Computed values

crystal; symmetry; case; experiment; method; remark; result
fluorite-type Al2Cu; -; at 5 GPa; Al2Cu (I4/mcm) at ambient pressure: volume 14.96 Å³/atom (diffraction); PET-OMat-S (machine-learned potential); -; volume 15 Å³/atom
cubic perovskite BaMoO3; Pm-3m; -; -; WC; without LO-TO splitting; highest zone-center phonon frequency 567 cm-1
MgCu2O3; P4mm; at 3 GPa; MgCu2O3 (Pmmn) at ambient pressure: volume 9.94 Å³/atom (diffraction); rev-vdW-DF2; -; volume 11 Å³/atom
ordered Ge0.5Si0.5CrS3; R3; -; -; DFT (LDA); not the ground state; volume 18 Å³/atom
gamma-cuprous bromide; -; -; volume 23.03 Å³/atom (diffraction); DFT-r2SCAN; -; volume 23 Å³/atom
In3Ga2ScN6; P3m1; -; -; PET-OMAD-S (machine-learned potential); -; elastic constant C44 46.34 GPa
BiPSe4; Cm; -; -; DFT-PBE; doubtful: the gap is so narrow that the bands may be inverted; hole mass (harmonic mean over directions) 0.774 m_e
tetragonal strontium tin oxide; I4/mcm; -1.5% biaxial strain in the (100) plane; unstrained SrSnO3 (Pnma): volume 13.07 Å³/atom (diffraction); DFT-PBEsol; -; volume 13 Å³/atom
Mo4SeTe7; Pm; -2.4% biaxial strain in the (001) plane, other dimensions held; -; rev-vdW-DF2; doubtful; mean electron effective mass 0.43 m_e
ilmenite NaBiO3; R-3; -; -; BLYP; -; calculated smallest direct gap 1.369 eV
SnGe; F-43m; -; -; rev-vdW-DF2; -; volume 30 Å³/atom
InSbSeTe2; R3m; on the lattice of BiSbSeTe2; -; LDA (VWN); doubtful: the gap is so narrow that the bands may be crossed or inverted; calculated smallest direct gap 0.177 eV
K3ScI6; Fm-3m; -; -; DFT-HSE06; -; calculated smallest direct gap 3.571 eV
Ge2SbAsTe5; P3m1; +0.8% biaxial strain in the (0001) plane; -; rev-vdW-DF2; -; "lattice constant a 4.246 Å; lattice constant c 16.75 Å; density 6.220 g/cm³; mean distance to the nearest neighbour 2.967 Å; shortest distance from Sb to its first shell of neighbours 3.014 Å; longest distance from Sb to its first shell of neighbours 3.183 Å"
TaTiO4; Pmmm; -; -; DFT-PBEsol; doubtful; volume 11 Å³/atom
L10 CoNi; -; at 5 GPa; -; DFT-PBEsol; -; lowest optical phonon at the zone centre (negative if imaginary) 212.3 cm⁻¹
tetratantalum hafnium pentacarbide; Immm; -; -; DFT-r2SCAN; -; longest distance from C to its first shell of neighbours 2.275 Å
NiCdGa4Bi4; C222; at 3 GPa; -; PET-OMat-S (machine-learned potential); -; volume 24 Å³/atom
CaIn2ZrO6; R32; on the lattice of PbIn2ZrO6; -; mBJ; -; hole mass (harmonic mean over directions) 1.892 m_e
ordered Hg0.5Zn0.5S; P3m1; at 1 GPa; -; DFT-PBEsol; -; lowest optical phonon at the zone centre (negative if imaginary) 34.44 cm⁻¹
Mo7Ag; C2/m; -1% biaxial strain in the (001) plane; -; DFT-PBEsol; -; "lattice constant a 5.375 Å; lattice constant b 8.761 Å; lattice constant c 5.482 Å; density 10.57 g/cm³; mean distance to the nearest neighbour 2.652 Å; shortest distance from Mo to its first shell of neighbours 2.632 Å"
Zn3Ga2O6; R3m; -1% biaxial strain in the (0001) plane; -; MACE-MPA-0 (machine-learned potential); -; volume 11 Å³/atom
4H-elemental silver; -; -; volume 18.04 Å³/atom (diffraction); EAM (force field); -; volume 17 Å³/atom
ordered Hf0.5Zr0.5Se2; P21/c; -; -; PET-MAD-S 1.6 (machine-learned potential); -; volume 25 Å³/atom